Computed values

formula & space group & case & theory & remark & result & experiment \\
\hline
NbTiSi2 & Cmmm & - & GGA-PBE & - & crystallographic density D$_x$ 5.324 g/cc; mean nearest-neighbor separation 2.583 angstrom; lattice parameter a 3.581 angstrom; b lattice parameter 4.547 angstrom; cell parameter along the c axis 7.546 angstrom; average Nb-site bond length (12 nearest neighbors) 2.839 angstrom & - \\
CdS & P6$_3$/mmc & - & GGA-PBE & - & crystallographic density D$_x$ 5.673 g/cc; mean nearest-neighbor separation 2.766 angstrom; lattice parameter a 3.881 angstrom; cell parameter along the c axis 6.483 angstrom; minimum pair distance r$_{min}$ around Cd sites 2.766 angstrom & CdS (hexagonal, P63mc): density = 4.82 g/cm³ (298 K) \\
Fe$_2$AsCl & P-6m2 & - & GGA-PBEsol & - & crystallographic density D$_x$ 5.989 g/cc; mean nearest-neighbor separation 2.386 angstrom; lattice parameter a 3.564 angstrom & - \\
TiBiMn$_2$O$_6$ & R3 & - & GGA-PBE & - & crystallographic density D$_x$ 6.388 g/cc; mean nearest-neighbor separation 1.998 angstrom; lattice parameter a 5.297 angstrom; cell parameter along the c axis 14.85 angstrom; average Mn-site bond length (6 nearest neighbors) 2.126 angstrom & - \\
Y$_2$TiCoO$_6$ & Fm-3m & - & GGA-PBEsol & - & crystallographic density D$_x$ 5.913 g/cc; mean nearest-neighbor separation 2.031 angstrom; lattice parameter a 7.533 angstrom; average Y-site bond length (12 nearest neighbors) 2.663 angstrom & - \\
TiGe3O8 & Immm & - & GGA-PBE & - & crystallographic density D$_x$ 5.439 g/cc; mean nearest-neighbor separation 1.911 angstrom; lattice parameter a 5.868 angstrom; b lattice parameter 6.384 angstrom; cell parameter along the c axis 6.418 angstrom; average Ge-site bond length (6 nearest neighbors) 1.925 angstrom & - \\
TaVSe$_5$ & Pm & - & GGA-PBE & - & crystallographic density D$_x$ 4.397 g/cc; mean nearest-neighbor separation 2.348 angstrom; lattice parameter a 7.462 angstrom; b lattice parameter 4.029 angstrom; cell parameter along the c axis 7.997 angstrom; conventional-cell β 100.1 degrees & - \\
Ga$_2$AsBi & P-4m2 & - & GGA-PBEsol & - & crystallographic density D$_x$ 6.483 g/cc; mean nearest-neighbor separation 2.563 angstrom; lattice parameter a 4.242 angstrom; cell parameter along the c axis 6.027 angstrom; minimum pair distance r$_{min}$ around Bi sites 2.687 angstrom & - \\
PbSi$_3$C$_2$Ge$_2$ & P3m1 & - & GGA-PBEsol & - & crystallographic density D$_x$ 5.915 g/cc; mean nearest-neighbor separation 2.151 angstrom; lattice parameter a 3.164 angstrom; cell parameter along the c axis 14.91 angstrom; d$_{avg}$ (Pb site to first-shell neighbours) 2.442 angstrom & - \\
SrEuTi$_2$O$_6$ & I-42m & - & DFT-LDA & - & crystallographic density D$_x$ 6.337 g/cc; mean nearest-neighbor separation 2.050 angstrom; lattice parameter a 5.394 angstrom; cell parameter along the c axis 7.769 angstrom; average Sr-site bond length (12 nearest neighbors) 2.722 angstrom & - \\
K$_2$AgFeF$_6$ & Fm-3m & - & GGA-PBEsol & - & crystallographic density D$_x$ 3.796 g/cc; mean nearest-neighbor separation 2.196 angstrom; lattice parameter a 8.540 angstrom; average Fe-site bond length (6 nearest neighbors) 1.940 angstrom & - \\
rock salt PbTe & - & - & GGA-PBE & - & crystallographic density D$_x$ 7.843 g/cc; mean nearest-neighbor separation 3.285 angstrom; lattice parameter a 6.569 angstrom; average Pb-site bond length (6 nearest neighbors) 3.285 angstrom & density = 8.2 g/cm³ (altaite, specific gravity), a = 6.462 Å (cubic, 299 K) \\
BaSrIn2As2 & Pm & - & GGA-PBEsol & - & crystallographic density D$_x$ 5.519 g/cc; mean nearest-neighbor separation 2.890 angstrom; lattice parameter a 5.502 angstrom; b lattice parameter 4.363 angstrom; cell parameter along the c axis 7.575 angstrom; conventional-cell β 90.04 degrees & - \\
RuSi$_2$ & I4/mmm & - & GGA-PBEsol & - & crystallographic density D$_x$ 6.693 g/cc; mean nearest-neighbor separation 2.500 angstrom; lattice parameter a 3.215 angstrom; cell parameter along the c axis 7.548 angstrom; average Si-site bond length (14 nearest neighbors) 2.764 angstrom & - \\
InTeI & P2$_1$/c & - & r²SCAN+D3(BJ) & - & crystallographic density D$_x$ 5.599 g/cc; mean nearest-neighbor separation 2.893 angstrom; lattice parameter a 7.693 angstrom; b lattice parameter 8.125 angstrom; cell parameter along the c axis 7.718 angstrom; conventional-cell β 114.7 degrees & density = 5.07 g/cm³ (monoclinic, experimental density, not X-ray), a = 8.076, b = 7.731, c = 8.407 Å (on the paper's own axes) \\
CsSnI$_2$Br perovskite & P4/mmm & - & r²SCAN & - & crystallographic density D$_x$ 4.258 g/cc; mean nearest-neighbor separation 3.272 angstrom; lattice parameter a 6.263 angstrom; cell parameter along the c axis 5.820 angstrom; average Sn-site bond length (6 nearest neighbors) 3.058 angstrom & - \\
Nb$_2$CB & R-3m & - & r²SCAN & - & crystallographic density D$_x$ 7.383 g/cc; mean nearest-neighbor separation 2.265 angstrom; lattice parameter a 3.209 angstrom; cell parameter along the c axis 15.78 angstrom; average Nb-site bond length (6 nearest neighbors) 2.272 angstrom & - \\
Nb$_3$AsP$_2$ & Cm & Cm-ordered, unlike-pair fraction 50% & GGA-PBE & - & crystallographic density D$_x$ 6.956 g/cc; mean nearest-neighbor separation 2.555 angstrom; lattice parameter a 12.03 angstrom; b lattice parameter 3.383 angstrom; cell parameter along the c axis 10.16 angstrom; conventional-cell β 106.3 degrees & - \\
ZrHf$_2$SiO$_8$ & Pm & - & r²SCAN & - & crystallographic density D$_x$ 7.361 g/cc; mean nearest-neighbor separation 1.949 angstrom; lattice parameter a 4.654 angstrom; b lattice parameter 3.124 angstrom; cell parameter along the c axis 9.380 angstrom; conventional-cell β 91.53 degrees & - \\
In$_2$GaAl$_3$P$_6$ & Cm & - & GGA-PBE & - & crystallographic density D$_x$ 3.475 g/cc; mean nearest-neighbor separation 2.411 angstrom; lattice parameter a 17.41 angstrom; b lattice parameter 3.993 angstrom; cell parameter along the c axis 7.995 angstrom; conventional-cell β 103.2 degrees & - \\
SrPd$_2$Ge$_2$ & I4/mmm & - & GGA-PBEsol & - & crystallographic density D$_x$ 7.592 g/cc; mean nearest-neighbor separation 2.678 angstrom; lattice parameter a 4.371 angstrom; cell parameter along the c axis 10.20 angstrom; average Pd-site bond length (4 nearest neighbors) 2.508 angstrom & a = 4.397, c = 10.065 Å (ThCr2Si2-type body-centered tetragonal, X-ray powder diffraction) \\
YFe$_3$GaBi & P-6m2 & - & GGA-PBEsol & not the ground state & crystallographic density D$_x$ 8.720 g/cc; mean nearest-neighbor separation 2.578 angstrom; lattice parameter a 5.380 angstrom; cell parameter along the c axis 4.065 angstrom; average Fe-site bond length (8 nearest neighbors) 2.626 angstrom & - \\
Pb$_2$NBr & R-3m & - & r²SCAN & - & crystallographic density D$_x$ 8.846 g/cc; mean nearest-neighbor separation 2.761 angstrom; lattice parameter a 3.805 angstrom; cell parameter along the c axis 22.83 angstrom; average Br-site bond length (6 nearest neighbors) 3.280 angstrom & - \\
rock salt MoN & - & - & GGA-PBEsol & - & crystallographic density D$_x$ 9.234 g/cc; mean nearest-neighbor separation 2.146 angstrom; lattice parameter a 4.293 angstrom; minimum pair distance r$_{min}$ around Mo sites 2.146 angstrom & MoN (B1 (rock-salt), Fm-3m): a = 4.21 Å (polycrystalline sputtered film, stoichiometric, X-ray diffraction); MoN (phase not stated): density = 9180 kg/m³ \\
FePtNi$_2$ & F-43m & - & GGA-PBEsol & doubtful & crystallographic density D$_x$ 13.13 g/cc; mean nearest-neighbor separation 2.473 angstrom; lattice parameter a 5.711 angstrom; average Pt-site bond length (8 nearest neighbors) 2.473 angstrom & - \\
AuScCl4 & C2/m & - & PBE+D3(BJ) & - & crystallographic density D$_x$ 4.077 g/cc; mean nearest-neighbor separation 2.524 angstrom; lattice parameter a 11.71 angstrom; b lattice parameter 3.726 angstrom; cell parameter along the c axis 7.186 angstrom; conventional-cell β 94.33 degrees & - \\
HfSi$_3$C$_2$Ge$_2$ & P3m1 & - & rev-vdW-DF2 & - & crystallographic density D$_x$ 5.815 g/cc; mean nearest-neighbor separation 2.082 angstrom; lattice parameter a 3.161 angstrom; cell parameter along the c axis 14.25 angstrom; d$_{avg}$ (Hf site to first-shell neighbours) 2.370 angstrom & - \\
LiCaAlF6 & P-31m & - & GGA-PBEsol & - & crystallographic density D$_x$ 2.910 g/cc; mean nearest-neighbor separation 1.935 angstrom; lattice parameter a 5.072 angstrom; cell parameter along the c axis 9.629 angstrom & LiCaAlF6 (trigonal, P-31c): density = 2.99 g/cm³ (300 K) \\
ordered Hf$_{0.5}$Ti$_{0.5}$N & P-6m2 & - & GGA-PBEsol & - & crystallographic density D$_x$ 10.17 g/cc; mean nearest-neighbor separation 2.168 angstrom; lattice parameter a 3.030 angstrom; cell parameter along the c axis 5.224 angstrom; average Ti-site bond length (6 nearest neighbors) 2.152 angstrom & - \\
antiperovskite Ca$_3$SnO & - & +1.5% [001] uniaxial strain & GGA-PBE & - & crystallographic density D$_x$ 3.683 g/cc; mean nearest-neighbor separation 2.626 angstrom; shortest center-to-vertex distance in the O coordination polyhedron 2.417 angstrom; longest O–neighbour distance in the first coordination sphere 2.461 angstrom; average transverse strain -0.319 % & - \\
ZnO & P6$_3$mc & - & GGA-PBE & - & crystallographic density D$_x$ 5.487 g/cc; mean nearest-neighbor separation 1.999 angstrom; lattice parameter a 3.268 angstrom; cell parameter along the c axis 26.63 angstrom; average O-site bond length (4 nearest neighbors) 2.000 angstrom & ZnO (zincite, P63mc): density = 5.61 g/cm³ \\
Ga$_3$AsSb$_2$ & Cc & ordered P1 structure & GGA-PBEsol & - & crystallographic density D$_x$ 5.494 g/cc; mean nearest-neighbor separation 2.528 angstrom; lattice parameter a 7.308 angstrom; b lattice parameter 12.67 angstrom; cell parameter along the c axis 7.302 angstrom; conventional-cell β 109.3 degrees & - \\